Computed values

| formula | space group | system | functional | remark | result | measured |
|---|---|---|---|---|---|---|
| Ti-Mn-Tl-Sn compound Ti6Mn3TlSn2 | No. 65 | - | PET-OMat-S (machine-learned potential) | - | min. optical phonon freq. at Γ (imag. as negative) 70.73 1/cm | - |
| PdNi2Ga | P4/mmm | on the lattice of PdNi2Al | BLYP | - | theoretical VBM–CBM gap 0.00 eV | - |
| Ti-Ir-Rh-In compound Ti3IrRhIn3 | No. 174 | - | PBEsol | - | min. optical phonon freq. at Γ (imag. as negative) 77.09 1/cm | - |
| BaAu3Ga2 | P6/mmm | - | HSE06 | - | atomic volume 21.8 Å³/atom | - |
| ordered Hf0.5Zr0.5O2 | No. 31 | - | r2SCAN | - | largest Hf–ligand distance in the first coordination shell 2.576 Å | - |
| RbK4AuAs2 | R-3m | - | MACE-MPA-0+D3(BJ) (machine-learned potential) | without LO-TO splitting | maximum zone-center phonon frequency (no LO-TO splitting) 197 1/cm | - |
| Mg-Ti-Rh-In compound MgTiRhIn | No. 216 | - | PET-OMAD-S (machine-learned potential) | - | atomic volume 16.4 Å³/atom | - |
| SrPb2SnO | P4/mmm | - | r2SCAN | - | atomic volume 25.7 Å³/atom | - |
| Ba4BiAsO8 | No. 65 | +1.5% uniaxial strain along [100], other dimensions held | HISS+SOC | - | theoretical min. direct gap 3.465 eV; strain energy per atom 2.067 meV/atom; σ (uniaxial, tension positive) 2.624 GPa | - |
| Gd3Sc3TeO12 | No. 146 | - | PBEsol | - | hole effective mass (harmonic mean over directions) 2.667 mₑ; VRH shear modulus G 70.52 GPa; polycrystalline Young's modulus (Hill) 183.2 GPa; frequency of the highest optical mode at Γ in the computed cell 698.4 1/cm; largest on-site spin moment 6.827 μB; mixing energy relative to Gd6TeO12 and Sc6TeO12 in the R-3 structure 22.91 meV/atom | - |
| Pt-Mg-Al compound Pt6MgAl | No. 225 | - | r2SCAN | - | average DOS within approximately ±0.2 eV of the Fermi level 0.695 states/eV per atom | - |
| scandium indium aluminum nitride (Sc2In2Al3N7) | No. 160 | - | optPBE-vdW | - | hole effective mass (harmonic mean over directions) 0.648 mₑ | - |
| rocksalt strontium selenide | No. 225 | -2.4% biaxial strain in the (001) plane | r²SCAN+D3(BJ) | - | strain energy per atom 16.23 meV/atom; direction-averaged in-plane stress σip (positive for tension) -3.475 GPa | - |
| Al2InP3 | P6322 | -3.6% biaxial strain in the (10-10) plane | PET-OMAD-S (machine-learned potential) | - | min. optical phonon freq. at Γ (imag. as negative) 73.56 1/cm | - |
| BaCa2P2 | P-3m1 | - | PBEsol | - | min. optical phonon freq. at Γ (imag. as negative) 83.47 1/cm; average high-frequency dielectric constant 7.052; static refractive index n(0) averaged over directions 2.655 | - |
| Mg-Cu-Ga compound Mg2CuGa3 | No. 25 | - | r2SCAN | - | ΔEf -0.13 eV/atom | - |
| germanium disulfide | No. 136 | - | MACE-MPA-0 (machine-learned potential) | - | atomic volume 20.9 Å³/atom | GeS2 (I-42d): volume = 22.88 Å³/atom (diffraction) |
| YSc3Pt4Sb4 | P-43m | - | LDA | - | atomic volume 20.9 Å³/atom | - |
| CsRbMgCdP2 | No. 25 | - | PBEsol | doubtful | average high-frequency dielectric constant 7.626; static refractive index n(0) averaged over directions 2.762 | - |
| MgZn4SeTe4 | No. 44 | - | PBEsol | - | atomic volume 27.7 Å³/atom | - |
| CGe2Si5 | No. 156 | - | r2SCAN | - | min. optical phonon freq. at Γ (imag. as negative) 78.03 1/cm | - |
| hafnium tin sulfide (HfSn2S6) | No. 148 | - | vdW-DF3-opt2 | without LO-TO splitting | maximum zone-center phonon frequency (no LO-TO splitting) 319 1/cm | - |
| magnesium aluminum selenide (MgAl2Se4) | No. 121 | -1.5% biaxial strain in the (001) plane | GW (G0W0@r²SCAN) | - | theoretical VBM–CBM gap 3.80 eV | - |
| magnesium copper oxide (MgCu2O3) | No. 59 | - | r2SCAN | - | atomic volume 10.0 Å³/atom | volume = 9.94 Å³/atom (diffraction) |